DFT results

At the bond-order (force field) level, ordered Cd<sub>0.5</sub>Zn<sub>0.5</sub>Te (P3m1) (uniaxial strain ε = -3% along [11-20]) (remark: without LO-TO splitting) shows a highest-frequency Γ mode without LO–TO splitting of 229 1/cm.
At the HSE06@PBE level, lanthanum yttrium sulfide (LaYS<sub>3</sub>) (P3m1) (uniaxial strain ε = -0.5% along [11-20]) shows a calculated min. direct gap of 3.127 eV. Experimentally, unstrained LaYS3 (P21/m) has a band gap of 2.0 eV (at an unstated temperature).
At the r2SCAN level, intermetallic MoRu (P-6m2) (ε = +2% along [11-20], all other strain components zero) shows an average DOS within approximately ±0.2 eV of the Fermi level of 0.874 states/eV per atom and a ⟨v<sub>F</sub>⟩ of 5.038 10⁵ m/s.
At the rigid-ion Morse (force field) level, Ge3SiO8 (R-3) (-2% biaxial strain in the (10-10) plane) shows a V/N of 9 Å3/atom.
At the r2SCAN level, YMg<sub>2</sub>CP (P4mm) shows an E<sub>f</sub> of -0.6 eV atom⁻¹.
At the MACE-MPA-0 (machine-learned potential) level, NiRuGeSi (Pmn2<sub>1</sub>) (ε = -3% along [100], all other strain components zero) shows a strain-induced change in total energy of 7.900 meV/atom and a longitudinal stress in uniaxial tension (+) or compression (−) of -6.434 GPa.
At the PBEsol level, NaLiCu2Se2 (P4mm) (-1.5% uniaxial strain along [001]) shows a mean lateral strain ε<sub>lat</sub> of 0.372 %.
At the PBE level, ordered Mg<sub>0.5</sub>Zn<sub>0.5</sub>O (Cm) (ordered Cm structure with 56% unlike-atom pairs) shows an E<sub>f</sub> of -2.1 eV atom⁻¹.
According to PBE, intermetallic PrMnGa<sub>3</sub> (P4/mmm) has an a of 6.618 Å and a lattice constant c of 6.641 Å.
At the PBE+D3(BJ) level, intermetallic La<sub>2</sub>Ag<sub>3</sub>Cu<sub>3</sub>Al<sub>4</sub> (Amm2) shows an average DOS within approximately ±0.4 eV of the Fermi level of 0.435 states/eV per atom.
At the PBEsol level, Ti<sub>3</sub>Cu<sub>2</sub>TeP<sub>6</sub>O<sub>24</sub> (R3) (+3% equibiaxial strain in (0001)) shows a calculated E<sub>g</sub> of 0.8 eV.
At the PBE level, Li2SO4 (Fddd) (remark: doubtful) shows a hole conductivity effective mass (directional harmonic mean) of 4.646 m_0.
According to PBEsol, ordered Si<sub>0.625</sub>Ge<sub>0.375</sub> (P-43m) has a V/N of 21 Å3/atom.
At the r2SCAN level, Cu2CdSnTe2S2 (Fmm2) shows a V/N of 25 Å3/atom.
At the LDA level, a two-dimensional crystal of GeSb<sub>2</sub>Se<sub>2</sub>Te<sub>2</sub> (remark: doubtful) shows a CBM depth below vacuum of 5.8 eV.
At the PBE+D3(BJ) level, ordered In<sub>0.5</sub>Ga<sub>0.5</sub>Se<sub>0.5</sub>Te<sub>0.5</sub> (R3m) (+0.5% equibiaxial strain in (0001)) shows a strain-induced change in total energy of 0.277 meV/atom and an average in-plane stress (tensile positive) of 0.359 GPa.
At the PBE level, Al4AsSb3 (Cm) (-0.75% biaxial strain in the (010) plane) shows a calculated E<sub>g</sub> of 0.8 eV.
At the MACE-MPA-0 (machine-learned potential) level, ordered Hf<sub>0.25</sub>Zr<sub>0.25</sub>Ti<sub>0.5</sub>O<sub>2</sub> (Imm2) shows a V/N of 12 Å3/atom.
According to PBE+D3(BJ), WVSSe<sub>3</sub> (P3m1) (constrained to the TaWSSe<sub>3</sub> lattice) has an average DOS within approximately ±0.2 eV of the Fermi level of 0.194 states/eV per atom, an electron spin polarization in an energy window around E<sub>F</sub> of -39.93 % and a maximum local spin moment of 0.898 μ_B.
At the PBEsol level, ordered Mg<sub>0.375</sub>Cd<sub>0.625</sub> (P3m1) (uniaxial strain ε = -1.5% along [1-100]) shows a V/N of 21 Å3/atom.
According to PBE, ordered InGa<sub>0.5</sub>Al<sub>0.5</sub>O<sub>3</sub> (R3) (uniaxial strain ε = +0.75% along [0001]) has a mean lateral strain ε<sub>lat</sub> of -0.171 %.
According to PBE, KAs<sub>4</sub>O<sub>6</sub>I (P6/mmm) (+1% equibiaxial strain in (0001)) has a conduction-band effective mass of 0.37 m_0.
At the PBEsol level, NaTl-type AlLi (+2% biaxial strain parallel to (111), zero out-of-plane strain) shows an average DOS within approximately ±0.2 eV of the Fermi level of 0.182 states/eV per atom, a ⟨v<sub>F</sub>⟩ of 5.618 10⁵ m/s, a strain-induced change in total energy of 4.560 meV/atom and an average in-plane stress (tensile positive) of 2.436 GPa.
At the r2SCAN level, MgSn2CdS4 (Cmmm) shows an average DOS within approximately ±0.2 eV of the Fermi level of 0.119 states/eV per atom.